DFT results

## MnLuSi (Pnma)
DFT-PBE results
cell length a: 6.792 Å
unit-cell edge length b: 4.027 Å
lattice parameter c: 7.622 Å
experiment: a = 6.82, b = 3.962, c = 7.839 Å (diffraction, on the paper's own axes)

## antifluorite dimagnesium stannide, at 2 GPa
DFT-PBEsol results
lowest zone-center optical phonon frequency (negative if imaginary): 205.4 cm^-1

## In3LuO6 (R3)
SevenNet-0+D3(BJ) (machine-learned potential) results
C44: 57.58 GPa
ν_VRH: 0.339
polycrystalline longitudinal sound velocity: 5.450 km s⁻¹
polycrystalline shear wave velocity: 2.691 km s⁻¹
Debye temperature from elastic wave velocities: 380.8 K

## ordered Nb0.5Ta0.5Co (P4/mmm)
SevenNet-0 (machine-learned potential) results
Voigt–Reuss–Hill shear modulus: 18.99 GPa
Young's modulus (Voigt–Reuss–Hill average): 54.96 GPa
C11: 200.2 GPa
C12: 158.7 GPa
C13: 155.8 GPa
C33: 217.2 GPa

## In2Al3P2As3 (Cm), +0.8% uniaxial strain along [001]
DFT-PBE results
calculated E_g^dir: 1.033 eV

## wurtzite gallium monoarsenide
PBEsol+D3(BJ) results
hole effective mass (harmonic mean over directions): 0.094 m_0
Voigt–Reuss–Hill shear modulus: 42.16 GPa
Young's modulus (Voigt–Reuss–Hill average): 105.7 GPa
C11: 133.8 GPa
C12: 47.80 GPa
experiment: GaAs (F-43m): shear modulus = 46.6 GPa, Young's modulus = 119 GPa (single crystal); GaAs (phase not stated): hole mass = 0.082 m_e (smallest effective mass)

## Ge2BiGaS5 (P3m1)
DFT (LDA) results
E_form: -0.4 eV/atom

## CoMnS2 (R-3m), +1% uniaxial strain along [0001]
DFT (LDA) results
near-Fermi-level density of states (DOS, window half-width ≈ 0.2 eV): 0.792 states/eV per atom
mean Fermi speed: 2.886 10⁵ m/s
near-E_F spin polarization: -46.01 %
max. atomic spin moment m_s: 3.656 μB

## Ba3Zr2Te7 (I4/mmm)
DFT-PBEsol results
V/N: 36 Å³ per atom

## GeSi11 (P-4m2)
revPBE results
calculated band gap: 0.6 eV

## MnFe2Si (R-3m), -3% biaxial strain in the (11-20) plane
DFT-PBE results
remark: doubtful
near-Fermi-level density of states (DOS, window half-width ≈ 0.4 eV): 0.732 states/eV per atom
max. atomic spin moment m_s: 2.464 μB
strain energy: 31.83 meV/atom
average in-plane normal stress (+ tensile, − compressive): -16.44 GPa

## B4 magnesium selenide
DFT-PBEsol results
C33: 67.97 GPa
C44: 13.66 GPa
ν_VRH: 0.363
polycrystalline longitudinal sound velocity: 4.526 km s⁻¹
polycrystalline shear wave velocity: 2.098 km s⁻¹
Debye temperature from elastic wave velocities: 237.0 K

## IrRu4W (Amm2), -3.6% uniaxial strain along [100]
DFT-PBEsol results
cell length a: 4.155 Å
unit-cell edge length b: 2.757 Å
lattice parameter c: 14.27 Å
mass density: 15.86 g/cm3
mean nearest-neighbour distance: 2.607 Å
minimum first-shell distance around W: 2.599 Å

## BC8 elemental silicon
DFT-r2SCAN results
remark: doubtful: it includes the strain energy of another functional's geometry
relative energy ΔE vs. the lonsdaleite-type polymorph: 168.1 meV/atom

## AlGaLu2O6 (C2/m)
DFT (LDA) results
average Lu-site bond length (first coordination sphere): 2.207 Å

## RuNiGeSi (P21/m), +1.5% biaxial strain in the (010) plane
DFT-PBEsol results
V/N: 14 Å³ per atom

## CoWP (Pnma)
PET-MAD-S 1.6 (machine-learned potential) results
V/N: 12 Å³ per atom

## NbHfO4 (P-4m2), -3.6% uniaxial strain along [110]
DFT (LDA) results
near-Fermi-level density of states (DOS, window half-width ≈ 0.2 eV): 0.634 states/eV per atom

## ordered Hf0.5Ti0.5O2 (P2_1)
DFT-PBEsol results
remark: doubtful
hole effective mass (harmonic mean over directions): 2.738 m_0

## WSeTe, freestanding sheet
DFT-PBE results
remark: doubtful
ionisation energy: 4.6 eV

## ZnMnHf (Ama2)
DFT-r2SCAN results
near-Fermi-level density of states (DOS, window half-width ≈ 0.4 eV): 0.617 states/eV per atom
near-E_F spin polarization: -12.12 %
max. atomic spin moment m_s: 3.551 μB

## ZnMgGe2O6 (R3)
DFT-PBEsol results
calculated E_g^dir: 3.064 eV

## Ti2ZrHfSe8 (Pmm2), +1% biaxial strain in the (001) plane
DFT-PBEsol results
maximum first-shell bond length around selenium: 2.688 Å
out-of-plane strain ε_⊥ for the (001) orientation: -0.585 %

## CSi7 (Cm)
DFT-PBE results
near-Fermi-level density of states (DOS, window half-width ≈ 0.2 eV): 0.052 states/eV per atom

## ordered Sc0.5In0.5N (R-3m), +1.5% uniaxial strain along [0001]
PET-MAD-S 1.6 (machine-learned potential) results
strain energy: 2.923 meV/atom
σ_uniaxial (tensile > 0): 5.162 GPa

## SnSiS2Se2 (C2), +4.5% biaxial strain in the (001) plane
CHGNet 0.3.0 (machine-learned potential) results
V/N: 29 Å³ per atom

## InGa3Sb4 (Pmm2), on the lattice of InAl3Sb4
DFT-PBE results
mean nearest-neighbour distance: 2.715 Å
average of the 4 shortest interatomic distances from the Ga site: 2.707 Å

## zinc-blende gallium monophosphide, +2.4% biaxial strain in the (001) plane, other dimensions held
HSE06@PBE results
calculated band gap: 1.9 eV
experiment: unstrained GaP (zinc blende, F-43m): band gap = 2.34 eV (10 K)

## Sn3As4 (I-43d)
HSEsol results
remark: doubtful: the step to a band edge, which was taken from another method's bands, may not hold here
calculated band gap: 0.5 eV

## AuMn2Si (P4/mmm)
PET-OMat-S (machine-learned potential) results
C44: 70.88 GPa
highest zone-center phonon frequency of the computed cell: 340.1 cm^-1

## Hf3NbFe8 (P3m1), +0.8% uniaxial strain along [0001]
LAK results
magnetic moment: 1.3 Bohr magnetons per atom

## Sn4S2SeTe (Pm)
HSE06@PBE results
calculated band gap: 0.6 eV